Simulation summary

Formula	Space group	System	Method	Cell volume per atom [Å³/atom]	experiment
hexagonal Ti4PdInC2	P-6m2	-	LDA	13.4	-
tetragonal cadmium diphosphide	I4_122	-	PET-OMAD-S (machine-learned potential)	21.8	CdP2 (Pna21): volume = 23.07 Å³/atom (diffraction)
B2 IrAl	Pm-3m	+2.25% biaxial strain in the (110) plane	PBEsol	13.7	-
monoclinic NaICl2	C2/c	-	WC	30.2	-
LaSi4Ge	Cm	-	r2SCAN	19.2	-
hexagonal AgCuAl2O4	P-6m2	under biaxial strain of -1% in the (0001) plane	rMS-RPBEl	10.6	-
CsRb2Mg3H9	R3m	-	PET-OMAD-S+D3(BJ) (machine-learned potential)	14.3	-
trigonal Rh2Ga2Sn	P-3m1	-	optB86b-vdW	17.2	-